DFT results

Crystal & Space group & System & Method & Remark & Result & experiment \\
\hline
Si2CGe & P3m1 & - & DFT-LDA & - & density of electronic states g(E) within roughly 0.4 eV on either side of the Fermi level 0.191 states/eV per atom & - \\
polar orthorhombic hafnium oxide & Pca2$_1$ & (100)-oriented surface, 7.9-Å-thick slab & GGA-PBE & - & theoretical E$_g$^dir 4.167 eV & bulk HfO2 (monoclinic, P21/c): smallest direct gap = 5.61 eV (powder, 300 K, diffuse reflectance) \\
WMoCuAl$_5$ & P4/mmm & neutral Mo$_{Cu}$, 32-atom simulation cell & GGA-PBE & - & density of electronic states g(E) within roughly 0.4 eV on either side of the Fermi level 0.356 states/eV per atom & - \\
Ti$_2$CN & P$\bar{3}$m1 & - & GGA-PBE & - & density of electronic states g(E) within roughly 0.2 eV on either side of the Fermi level 0.423 states/eV per atom; ⟨v$_F$⟩ 3.750 10⁵ m/s & - \\
epsilon-gallium selenide & - & 2D sheet, thickness 1 layer & DFT-LDA & - & ionisation energy 6.07 eV & GaSe (P-6m2): ionisation energy = 5.4 eV (ultraviolet photoemission in ultrahigh vacuum) \\
Na3SbSeS3 & R3m & - & GGA-PBE & - & mean atomic volume 24.8 Å^3/atom & - \\
La$_{12}$AlGaAs$_2$ & I4/mmm & - & DFT-LDA & doubtful: it includes the strain energy of another functional's geometry & E$_f$ -0.40 eV/atom & - \\
Mg$_4$TeSe$_3$ & R3m & (11$\bar{2}$0)-oriented surface, 6.5-Å-thick slab & HSE & - & theoretical band gap 3.14 eV & - \\
B4 magnesium oxide & - & neutral Va$_{Mg}$, O-rich environment, 48 atoms per supercell & r²SCAN & - & formation enthalpy 3.69 eV & - \\
β-AlGaO3 & C2/m & (100) surface, 11.8 Å film & DFT-LDA & doubtful: it includes the strain energy of another functional's geometry & surface energy σ 1.14 J/m² & - \\
Ga$_3$Al$_2$P$_3$As$_2$ & Cm & In$_{Ga}$ (next to 4 As), 1-in-9 replacement & PET-MAD-S 1.6 (machine-learned potential) & - & energy of substitution 0.41 eV & - \\
BeO & P42/mnm & neutral O vacancy, 32-atom cell, O-rich & r²SCAN & - & formation enthalpy 7.93 eV & - \\
CuAl$_7$ & C2/m & neutral Cu$_{Al}$ (site 2 of 4), Cu-rich environment, 32 atoms per supercell & PET-OMat-S (machine-learned potential) & - & formation enthalpy -0.19 eV & - \\
SiO$_2$ (silica) & Cc & - & HSE06@PBE & - & theoretical E$_g$^dir 7.362 eV & SiO2 (P42/mnm): optical gap = 8.75 eV (single crystal, 290 K, optical absorption threshold) \\
NaSnN & P6$_3$mc & Sb$_{Sn}$, 1-in-8 replacement & r²SCAN & - & energy of substitution 1.17 eV & - \\
ZnSiN$_2$ (zinc silicon nitride) & R3m & (11$\bar{2}$0)-oriented surface, 9.3-Å-thick slab & PBE0@PBE & - & theoretical E$_g$^dir 3.187 eV & - \\
L11 PtCu & R-3m & (11-20) surface, 5.5 Å film & GGA-PBE & - & work function φ 5.08 eV & - \\
LaY & P3m1 & (11$\bar{2}$0)-oriented surface, 5.5-Å-thick slab & GGA-PBE & - & average nearest-neighbor distance 3.464 Å; slab thickness between the outermost nuclei 3.741 Å; shortest nearest-neighbor distance 3.345 Å & - \\
zinc-blende copper(I) bromide & - & (110)-oriented surface, 15.8-Å-thick slab & PW91 & - & conduction band minimum below the vacuum level 4.20 eV & - \\
Ru (ruthenium) & - & - & GGA-PBE & - & density of electronic states g(E) within roughly 0.2 eV on either side of the Fermi level 0.841 states/eV per atom & - \\
IrPt & - & film, in (010) orientation,, about 8 Å thick, with cobalt in place of the outermost iridium & r²SCAN & - & magnetic moment 0.67 Bohr magnetons per atom & - \\
OICl & R-3 & N substituting for O, 1 in 12 & PW91 & doubtful: it includes the strain energy of another functional's geometry & energy of substitution 3.44 eV & - \\
Sn3PbSeS3 & P4/mmm & - & GGA-PBEsol & - & isotropic shear modulus μ (Hill approximation) 31.52 GPa; E$_{VRH}$ 80.57 GPa; maximum phonon frequency at Γ (simulation cell) 145.8 cm^-1; Poisson's ratio ν$_H$ in the Hill approximation 0.278; longitudinal sound speed in the polycrystalline material 4.080 km/s; transverse sound velocity v$_t$ of the polycrystalline aggregate 2.262 km/s & - \\
ZnSnAsP & Cc & - & r²SCAN & - & mean atomic volume 23.9 Å^3/atom & - \\
Ge$_3$Si$_3$N$_8$ & P31c & neutral H$_{i}$, 28-atom simulation cell & GGA-PBE & doubtful & net spin magnetic moment per cell 0.203 μ_B; highest spin moment of any atom 0.013 μ_B & - \\
Hg2STe & R3m & (11-20) surface, 8.8 Å film & r²SCAN & - & ionisation energy 5.39 eV & - \\
Hf$_2$TiSiO$_8$ & Cmm2 & neutral Va$_{O}$ (site 3 of 4), 24-atom simulation cell & BLYP & - & theoretical width of the largest electronic gap close to E$_F$ 2.353 eV; theoretical HOMO-LUMO energy gap ΔE$_{HL}$ 0.053 eV & - \\
TiGeSi & C2/c & (001)-oriented surface, 10.9-Å-thick slab & GGA-PBE & - & surface energy σ 1.67 J/m² & - \\
spinel zinc gallate & Fd$\bar{3}$m & neutral Va$_{Ga}$, 28 atoms per supercell, pure elements as reference & GGA-PBEsol & - & formation enthalpy 9.19 eV & - \\
YInAlGaO$_6$ & R3 & - & r²SCAN & doubtful: it includes the strain energy of another functional's geometry & ΔE$_{mix}$ vs. R3 YInGa$_2$O$_6$ and R3 YInAl$_2$O$_6$ -4.056 meV per atom & - \\
ferroelectric lithium tantalate & - & - & PW91 & - & theoretical band gap 3.58 eV & band gap = 4.6 eV \\
TaNbN$_2$ & Imm2 & (100)-oriented surface, 7.4-Å-thick slab & GGA-PBE & - & surface energy σ 2.94 J/m² & - \\